Within DFT-LDA, a (001)-cut slab of GdSb (gadolinium antimonide) (about 9 Å thick, with La for the outermost Gd) (remark: doubtful) is found to have a work function Φ of 3.6 eV.

Within DFT-LDA, a neutral O interstitial in PtNi3Si4 (Amm2) (32-atom cell) is found to have a mean density of states in a window of roughly ±0.4 eV centred on EF of 0.281 states/eV per atom.

Within DFT (PBE), the (001) face of CdAg₂ (Immm, orthorhombic) (13.5 Å film) is found to have a surface energy γ of 0.8 J m⁻².

The (100) face of Hf₃Si₂ (P4/mbm, tetragonal) (7.0 Å film) was studied in DFT-LDA, where its mean density of states in a window of roughly ±0.2 eV centred on EF equals 1.122 states/eV per atom.

Within r2SCAN meta-GGA, the point defect Sn(In) (site 4 of 4) in GaIn₄As₅ (Cm, monoclinic) (1 in 12) is found to have an a of 7.435 Å, a b of 4.271 Å, a c lattice constant of 17.61 Å, an average bond length at the dopant site (4 nearest neighbors) of 2.650 Å and a relative change in volume per atom of 1.215 %.

Hg4SeTe3 (Pmm2) was studied in Stillinger-Weber (force field), where its Hill-averaged shear modulus GH equals 15.11 GPa, its modulus of elasticity (Hill average) equals 40.69 GPa, its Poisson's ratio (Hill) equals 0.346, its aggregate compressional wave velocity VP equals 2.811 km s⁻¹, its transverse acoustic velocity vT in polycrystalline form equals 1.362 km s⁻¹ and its elastic Debye temperature θD equals 143.2 K.

The (110) face of HfS₂ (hafnium disulphide) (I4̄2d, tetragonal) (5.8 Å film) was studied in r2SCAN meta-GGA (remark: doubtful: the cells may differ in a second way, such as a distortion that only some of them made, so their differences needn't come from the stated change), where its valence band maximum below the vacuum level equals 6.8 eV.

A neutral P vacancy (site 3 of 6) in In5AlP6 (P3m1) (36-atom cell) was studied in DFT (PBE) (remark: doubtful), where its M_tot per cell equals 0.334 Bohr magnetons and its maximum local spin moment equals 0.021 Bohr magnetons.

Within RPBE, the (110) face of HfTiCN (P4/mmm, tetragonal) (9.0 Å film) (remark: doubtful: it includes the strain energy of another functional's geometry) is found to have a surface energy γ of 1.1 J m⁻².

Within BLYP, the (010) face of In₂O₃ (indium sesquioxide) (Pbcn, orthorhombic) (5.5 Å film) (remark: doubtful: it includes the strain energy of another functional's geometry) is found to have a surface energy γ of 1.1 J m⁻².

TiZrHf₂O₈ (Pm, monoclinic) was studied in DFT (PBEsol), where its a equals 5.326 Å, its b equals 3.394 Å, its c lattice constant equals 7.575 Å, its density equals 7.817 g/cm3, its mean nearest-neighbor separation equals 2.020 Å and its ∠(a, c) of the conventional cell equals 104.5 °.

GeSi₂N₄ (Pm, monoclinic) was studied in GFN1-xTB (tight binding), where its mean atomic volume equals 12 A^3/atom.

A two-dimensional structure of BN (boron nitride) (Fmm2, orthorhombic) (1 layer) was studied in optB88-vdW, where its calculated band gap equals 4.8 eV. Measurements on BN (hexagonal, P63/mmc) find a band gap of 5.9 eV (monolayer, 298 K, approximate value).

The point defect Al(Si) (site 2 of 2) in GeSi₅N₈ (I4̄, tetragonal) (20% Al) was studied in PBEsol+D3(BJ), where its M_tot per cell equals 1 Bohr magnetons and its maximum local spin moment equals 0.053 Bohr magnetons.

The (100) surface of In5N2P3 (Imm2) (5.8 Å film) was studied in DFT (PBEsol), where its valence band maximum below the vacuum level equals 5.0 eV.

ZrTi2VSi4 (Pmmm) was studied in DFT (PBEsol), where its mean density of states in a window of roughly ±0.4 eV centred on EF equals 0.612 states/eV per atom.

Within DFT (PBEsol), MgGeO₃ (magnesium metagermanate) (C2/m, monoclinic) is found to have an incompressibility of 127 GPa. Measurements on MgGeO3 (ilmenite, R-3) find a bulk modulus of 195 GPa.

A sheet of Al5GaSe4S2 was studied in DFT-LDA (remark: doubtful), where its EA equals 4.1 eV.

Within r2SCAN meta-GGA, Ta₆CN₂ (P3̄1m, trigonal) is found to have a mean density of states in a window of roughly ±0.4 eV centred on EF of 0.307 states/eV per atom.

A two-dimensional structure of BiSb₃STe₅ (Cm, monoclinic) (1 layer) was studied in PBE+D3(BJ), where its mean nearest-neighbor separation equals 2.774 Å, its distance between the outermost atomic planes equals 3.906 Å, its a equals 4.219 Å and its b equals 23.83 Å.

Ga₅Al₃In₂N₁₀ (Pm, monoclinic) was studied in AM05 (remark: doubtful: it includes the strain energy of another functional's geometry), where its E_mix (ref. InAl₄N₅ and InGa₄N₅, both R3̄m) equals 16.23 meV atom⁻¹.

Sc₄As₃P (Pm3̄m, cubic) was studied in DFT (PBEsol), where its transverse acoustic velocity vT in polycrystalline form equals 3.571 km s⁻¹ and its elastic Debye temperature θD equals 438.9 K.

Within DFT (PBEsol), the (001) face of Sn₄Pt (Ccce, orthorhombic) (9.8 Å film) is found to have a work function Φ of 4.4 eV. Measurements on Sn4Pt (orthorhombic Sn4Pt, Ccce) find a work function of 4.7 eV (film, (010) face, photoemission secondary electron cut-off).

SnRuBa₂O₆ (Fm3̄m, cubic) was studied in MACE-MPA-0 (machine-learned potential), where its mean atomic volume equals 14 A^3/atom.